triclinic Ag6V2F9 (P1)
functional: r2SCAN+U
maximum atomic magnetic moment μ_max: 1.52 μ_B
saturation magnetization: 0.19 T
spin polarization ratio at the Fermi energy (absolute value): 55 %
energy gain of the FM state over the most stable alternative spin configuration: 4 meV per magnetic atom

orthorhombic KPF6 (Cmc21)
functional: HSE06
calculated min. direct gap: 10.08 eV

hexagonal CaPdTe (P63mc)
functional: PBE
average volume per atom: 24.4 Å^3/atom

orthorhombic RbKCoO3 (Aem2)
functional: r2SCAN+U
formation energy: -1.38 eV/atom

wurtzite LiF
functional: r2SCAN
electronic part of the relative permittivity at the r²SCAN level: 1.83
measured: LiF (Fm-3m): electronic permittivity 1.92

trigonal Na2CuFe2O6 (P312)
functional: r2SCAN
formation energy: -1.41 eV/atom

monoclinic CuMn2F6 (P2/c)
functional: r2SCAN+U
calculated electronic band gap: 1.11 eV

trigonal NaCaC9 (P-3m1)
functional: r2SCAN+rVV10
average volume per atom: 12.1 Å^3/atom

orthorhombic HfIrAs (Pnma)
functional: r2SCAN
magnetization M: 0.00 μ_B/atom

monoclinic MgFeGaTe4 (Pm)
functional: HSE06
calculated electronic band gap: 0.99 eV

monoclinic La2CuNiO5 (C2/c)
functional: r2SCAN
formation energy: -2.45 eV/atom

orthorhombic HfPt (Pmma)
functional: PBE
formation energy: -0.97 eV/atom
measured: HfPt (phase not stated): formation enthalpy -226.7 kJ/mol (crystal structure not reported)